Fe₃O₄ [I4₁/amd] by r²SCAN+U => volume 10.9 Å³/atom [measured: Fe3O4 (Fd-3m): volume 10.53 Å³/atom (8 K, diffraction)]
Fe2Hf5O12 [P-1] by GGA-PBE => volume 11.9 Å³/atom
HfO₆W₂ [P4₂/mnm] by r²SCAN => volume 11.6 Å³/atom
NiAs-type NiPb by r²SCAN => volume 18.7 Å³/atom